First-principles data

| compound | space group | system | functional | remark | result | experiment |
|---|---|---|---|---|---|---|
| monoclinic Mn3TeO8 | C2/m, #12 | N_O (site 1 of 3), x_N = 4.17% | r2SCAN | not the ground state | electronic DOS in a window of about ±0.4 eV centered on the Fermi energy 0.143 states/eV per atom; DOS spin polarization near EF 95.70 %; net spin magnetisation per cell 32 Bohr magnetons; maximum site-projected spin moment 3.357 Bohr magnetons | - |
| monoclinic Ru3Pt2Ni | Cm, #8 | - | SevenNet-l3i5 (machine-learned potential) | - | mean atomic volume 14 Å³ per atom | - |
| cubic MnCoPtAl | F-43m, #216 | - | SevenNet-0 (machine-learned potential) | without LO-TO splitting | highest Γ-point phonon frequency 216 cm^-1 | - |
| HP-clinoenstatite MgSiO3 | - | Pb_Si, x_Pb = 25% | WC | - | theoretical HOMO-LUMO gap 1.978 eV | - |
| monoclinic ordered SnS1.5Se0.5 | C2, #5 | Te_S (site 2 of 2), 1 of 18 replaced | HSE06 | - | theoretical widest gap in the density of states around EF 2.410 eV; theoretical HOMO-LUMO gap 2.410 eV | - |
| monoclinic ordered HfS1.4Se0.6 | Cm, #8 | sheet, 1L | r²SCAN+D3(BJ) | - | electron affinity χ 5.0 eV | - |
| Ir5Rh4Co | P4/mmm | Ag substituting for Ir (site 2 of 3), 10% Ag | r2SCAN | - | electronic DOS in a window of about ±0.4 eV centered on the Fermi energy 1.090 states/eV per atom; DOS spin polarization near EF -4.44 %; net spin magnetisation per cell 5.462 Bohr magnetons; maximum site-projected spin moment 2.067 Bohr magnetons | - |
| hexagonal UPdSn (10-10) | P63/mmc, #194 | 12.8 Å thick | PBEsol+D3(BJ) | - | electronic DOS in a window of about ±0.2 eV centered on the Fermi energy 1.548 states/eV per atom; DOS spin polarization near EF 60.69 %; maximum site-projected spin moment 2.205 Bohr magnetons | - |
| tetragonal CaCoMnGe2 (100) | I-4m2, #119 | 3.9 Å thick | r2SCAN | - | work function φ 3.7 eV | - |
| monoclinic SrZnOTe | P21, #4 | Cd_Zn, 1 of 8 replaced | r2SCAN | - | substitution energy 0.4 eV | - |
| monoclinic GaAl2N3 (010) | Cc, #9 | 9.4 Å thick | r²SCAN+rVV10+SOC | - | E_vac − E_VBM 6.0 eV | - |
| Hf2AlSi2 | Immm | (100) surface, 9.6 Å film | PBEsol | - | electronic DOS in a window of about ±0.2 eV centered on the Fermi energy 0.508 states/eV per atom | - |
| monoclinic Rb2Li2ZrTe4 | C2, #5 | neutral V_Te, supercell of 36 atoms | DD-RSH-CAM | doubtful | theoretical widest gap in the density of states around EF 1.973 eV | - |
| tetragonal KNbO3 | - | Co_Nb, x_Co = 25% | r2SCAN | - | net spin magnetisation per cell 2 Bohr magnetons; maximum site-projected spin moment 1.184 Bohr magnetons | - |
| tetragonal HfTaAg (100) | P4/nmm, #129 | 13.5 Å thick | PBEsol | - | electronic DOS in a window of about ±0.2 eV centered on the Fermi energy 0.921 states/eV per atom | - |
| tetragonal CaC4O4 | I41/amd, #141 | neutral V_C (3-fold site), 36-atom supercell, elemental reference states | PBEsol | - | energy of formation 1.4 eV | - |
| B4 ZnO | - | - | DD-r²SCANH | - | theoretical widest gap in the density of states around EF 3.292 eV; theoretical HOMO-LUMO gap 3.292 eV | band gap 3.4 eV |
| orthorhombic CsK2Br3 (010) | Immm, #71 | 13.7 Å thick | r²SCAN+D4 | - | E_vac − E_VBM 6.0 eV | - |
| orthorhombic CaCr2B6 | Immm, #71 | neutral V_B (site 1 of 2), supercell of 27 atoms | r²SCAN+rVV10 | - | electronic DOS in a window of about ±0.4 eV centered on the Fermi energy 0.382 states/eV per atom | - |
| orthorhombic TaIr5 (100) | Cmmm, #65 | 5.8 Å thick | HSE12s | doubtful: it includes the strain energy of another functional's geometry | γ_surf 3.7 J/m2 | - |
| rhombohedral SnGe4Se2Te3 | R3m, #160 | - | SCAN+rVV10 | - | theoretical HOMO-LUMO gap 0.160 eV | - |
| tetragonal Ba2FeTaO6 | P4/mmm, #123 | neutral V_O (next to 2 Fe), 30-atom supercell, elemental reference states | HSE06 | not the ground state; doubtful: it includes the strain energy of another functional's geometry | energy of formation 4.0 eV | - |
| tetragonal ordered W0.75Mo0.25 | P4/nmm, #129 | - | r2SCAN | - | unit cell dimension a 3.162 Å; length of lattice vector c 12.67 Å; density 16.97 g cm⁻³; average nearest-neighbor distance ⟨dNN⟩ 2.739 Å; minimum atomic pair distance r_min 2.735 Å | - |
| monoclinic GdGaO3 | C2/m, #12 | - | SevenNet-0 (machine-learned potential) | - | maximum phonon frequency at Γ (simulation cell) 657.2 cm^-1 | - |
| orthorhombic Sc2Cu2Sn (110) | Cmmm, #65 | 3.9 Å thick | HSE06 | doubtful: it includes the strain energy of another functional's geometry | γ_surf 1.4 J/m2 | - |
| rhombohedral Fe6Co (0001) | R-3m, #166 | 5.7 Å thick | HISS | doubtful: the cells may be in different spin or electronic states, so their differences needn't come from the stated change | electronic DOS in a window of about ±0.2 eV centered on the Fermi energy 0.258 states/eV per atom; DOS spin polarization near EF -18.85 %; maximum site-projected spin moment 3.288 Bohr magnetons | - |
| monoclinic In8PAs3Sb4 | Cm, #8 | Te_Sb (site 2 of 4), 1 of 12 replaced | HSE06 | doubtful: it includes the strain energy of another functional's geometry | substitution energy 0.0 eV | - |
| Fe5Co3Pt2 | P4/mmm | (110) surface, 7.7 Å film | HSE06 | - | work function φ 4.8 eV | - |
| rh-In2O3 | - | - | HSE06 | - | theoretical energy gap 2.8 eV | band gap 3.0 eV (corundum type, approximate) |
| trigonal Co2Ag (10-10) | P-3m1, #164 | 6.8 Å thick | HSE06 | doubtful: it includes the strain energy of another functional's geometry | γ_surf 1.2 J/m2 | - |
| ScTiNi | Pnma | (001) surface, 11.0 Å film | PBEsol | - | γ_surf 1.9 J/m2 | - |
| orthorhombic NbPd7 | Fmmm, #69 | - | r2SCAN | doubtful | electronic DOS in a window of about ±0.4 eV centered on the Fermi energy 0.600 states/eV per atom | - |